SrPbHfTiO6 in I-4, No. 82 / LDA / highest zone-centre vibration of the computed cell: 831.9 cm⁻¹
stishovite (silicon dioxide), (100) surface plane, 10.6 Å film / GGA-PBE / mean distance to the nearest neighbour: 1.749 Å / distance between the film's outermost nuclei: 10.27 Å / shortest distance between two atoms: 1.698 Å
MoNi, (101) thin film, about 11 Å thick ({111} on the underlying cubic axes), with Ag for the outermost Ni / LDA / calculated band gap: 0.00 eV
ordered Mg0.75Cd0.25O in C2/m, No. 12, (010) surface plane, 7.7 Å film / PBE0@PBE / calculated smallest direct gap: 2.994 eV
potassium iodide in Immm, No. 71, Se dopant on an I site (SeI), under -2.25% of biaxial strain in the (110) plane, 1 in 16 / r2SCAN0 / calculated widest gap near the Fermi level: 2.917 eV / calculated gap between filled and empty levels: 2.757 eV / net spin moment of the cell: 1 μB / largest spin moment on one atom: 0.515 μB; vs experimental value: undoped KI (rocksalt, Fm-3m): band gap 6.0 eV
In3Sb in Pmm2, No. 25 / PET-OMAD-S (machine-learned potential) (remark: doubtful: it relaxed to a cell whose proportions differ from the given one's by over 8%) / volume: 26.1 Å³ per atom
InAlNSb in R3m, No. 160, neutral interstitial F atom (F_i), 28-atom cell / GGA-PBEsol / density of states within about 0.4 eV of the Fermi level: 0.231 states/eV per atom
ordered W0.5Mo0.5 in Cmmm, No. 65, (010) surface plane, 4.5 Å film / GGA-PBEsol (remark: doubtful: it includes the strain energy of another functional's geometry) / surface energy: 3.19 J/m²
CdPbSeTe in P3m1, No. 156, (11-20) surface plane, 6.9 Å film / GGA-PBE / ionization energy: 4.83 eV
Li3Al2GaO6 in P31m, (10-10) surface, 4.6 Å film / HSE06@PBE / calculated band gap: 3.90 eV
dibarium nitride in R-3m, No. 166, (11-20) surface plane, 9.9 Å film / LDA / work function: 0.73 eV
MnFe in Pm-3m, No. 221 / LDA / density of states within about 0.2 eV of the Fermi level: 1.201 states/eV per atom / mean Fermi velocity: 2.947 10⁵ m/s / spin polarisation near the Fermi level: 53.14 % / largest spin moment on one atom: 1.577 μB
ordered Sc0.5In0.5N in R-3m, No. 166, neutral N vacancy (VN), 28-atom cell, from the pure elements / GGA-PBE / formation energy: 2.61 eV
PbGe in F-43m, No. 216, (110) surface plane, 6.8 Å film / GGA-PBE / mean distance to the nearest neighbour: 2.800 Å / distance between the film's outermost nuclei: 5.305 Å / shortest distance between two atoms: 2.791 Å
wurtzite cadmium telluride in P63mc, No. 186, (11-20) surface plane, 4.6 Å film / GGA-PBEsol / calculated smallest direct gap: 2.286 eV; vs experimental value: CdTe (P63mc): band gap 1.47 eV (film, UV-Vis absorption)
Mo2Co2NiSi4 in P3m1, No. 156 / PET-OMat-S (machine-learned potential) (remark: without LO-TO splitting) / highest zone-center phonon: 349 cm⁻¹
ordered In1.5Ga0.5S3 in R3, No. 146 / GGA-PBE / formation energy: -0.50 eV per atom
ordered W0.5Mo0.5Si2, (010) thin film, about 8 Å thick ({001} on the underlying tetragonal axes), with Ge for the outermost Si / GGA-PBEsol (remark: doubtful) / density of states within about 0.2 eV of the Fermi level: 0.588 states/eV per atom
ordered Ge0.5Si0.5O2 in P21, No. 4, (001) surface plane, 7.0 Å film / PBE0@PBE / calculated smallest direct gap: 5.679 eV
HfZr2Ti2N5 in I4/mmm, No. 139, (110) surface plane, 4.5 Å film / GGA-PBE / mean distance to the nearest neighbour: 2.139 Å / distance between the film's outermost nuclei: 2.306 Å / shortest distance between two atoms: 2.092 Å
Ti2RuAl in P4/mmm, No. 123 / GGA-PBEsol / elastic Debye temperature: 400.2 K
Mg2CdZnO4 in Cm, In substituting for Cd (site 2 of 2), 1 in 4 / PET-MAD-S 1.6 (machine-learned potential) / substitution energy: -0.19 eV
CsRbK2Se6 in Cm / GGA-PBEsol / formation energy: -0.80 eV per atom
ordered Ba1.5Ca1.5Hg2 in Amm2, No. 38 / MACE-MPA-0 (machine-learned potential) / shear modulus (Hill average): 8.51 GPa / Young's modulus (Hill average): 22.60 GPa / highest zone-centre vibration of the computed cell: 125.6 cm⁻¹
ordered AlSe0.5S0.5, nanosheet / SCAN / electron affinity: 3.91 eV
Al3As2Sb in P3m1, neutral Al vacancy (next to 4 As), 24-atom cell / GGA-PBE / calculated widest gap near the Fermi level: 0.695 eV / calculated gap between filled and empty levels: 0.000 eV
GeSi5N8 in I-4, neutral N vacancy (next to 1 Ge and 2 Si), 28-atom cell, from the pure elements / PBE+D3 (remark: doubtful: it includes the strain energy of another functional's geometry) / formation energy: 4.13 eV
InPb in R-3m, No. 166, (11-20) surface plane, 14.0 Å film / RPBE (remark: doubtful: it includes the strain energy of another functional's geometry) / surface energy: 0.30 J/m²
ZrNbCN in P4/mmm, No. 123, neutral interstitial O atom (O_i), 32-atom cell / r²SCAN / largest shift of a host atom: 0.297 Å
MoPO5 in P4/n, No. 85, Si dopant on a P site (SiP), 1 in 4 / GGA-PBEsol / lattice constant a: 6.277 Å / lattice constant c: 4.213 Å / mean distance from the doped site to its 4 nearest neighbours: 1.620 Å / change in volume per atom: 2.299 %
MgScGaO4 in R3m / r²SCAN / lattice constant a: 3.305 Å / lattice constant c: 25.05 Å
zirconium digermanide in Cmcm, No. 63, (001) surface plane, 7.5 Å film / GGA-PBEsol (remark: doubtful) / density of states within about 0.2 eV of the Fermi level: 0.394 states/eV per atom